DFT results

crystal  space group  case  functional  calculated min. direct gap [eV]  lab value
(0 0 1) β-stannous telluride surface  -  15.7 Å film  HSE06 hybrid DFT  0.507  bulk SnTe (rock-salt, Fm-3m): band gap = 0.3 eV (0 K, direct)
(11-20) Al3GaN3P surface  P3m1  5.0 Å film  DFT (PBE)  1.343  -
HfSSe  P3m1  atomically thin sheet, 1 layer  LDA (VWN)  1.455  -
Zn3Cd3TeS2Se3  P31m  -  DFT (PBE)  0.853  -
ordered GaP0.2As0.8  R3m  -  DFT (PBE)  0.358  GaP0.2As0.8 (alloy, F-43m): band gap = 1.65 eV (300 K, direct, electroreflectance)
gallium monosulfide (GaS)  R-3m  atomically thin sheet, 2 layers  r2SCAN+D4  2.571  GaS (3-layer polytype, R-3m): band gap = 2.55 eV (film, room-temperature photoluminescence)
NbScN2Br2  Pmm2  -  DFT-LDA  0.783  -
KO4Br  I41/a  (001) surface, 9.8 Å film  RPBE  3.290  -